DFT results

AlN, P = 6 GPa
functional: PBE+D3(BJ)
calculated band gap E_g: 4.39 eV
experiment: AlN (wurtzite, P63mc) at ambient pressure: band gap 6.2 eV (298 K)

AlGa₃O₆ in R3, #146, +3% biaxial strain in (0001), no Poisson relaxation
functional: PBEsol
calculated direct gap E_g,dir: 2.397 eV
experiment: Al0.5Ga1.5O3 (alloy, monoclinic beta, C2/m): band gap 5.15 eV (film, XPS energy loss onset)